Calculated properties

Within r2SCAN+rVV10, the point defect H$_{\mathrm{i}}$ in cubic ordered Cd$_{0.25}$Zn$_{0.75}$Te [P-43m] is found to have a single-atom hydrogen binding energy in the host of -1.90 eV, a relaxation volume of one H interstitial of 14.8 Å^3 and a net spin moment change of the simulation cell after inserting one hydrogen atom of 1 μB. orthorhombic BaAl$_{4}$Se$_{7}$ [Pmn2$_{1}$] was studied in DFT-r2SCAN, where its volume equals 26.7 Å³ per atom. Experimentally, BaAl4Se7 (Pc) has a volume of 25.32 Å³/atom (93 K, diffraction). Within DFT-r2SCAN, orthorhombic HfIrCu [Imma] is found to have a modulus of elasticity in shear of 95 GPa and a Young's modulus (Y) of 249 GPa. Within DFT-r2SCAN, the (221) surface of CoPd3 [Pm-3m] is found to have an E$_{vac}$ − E$_{F}$ of 4.71 eV.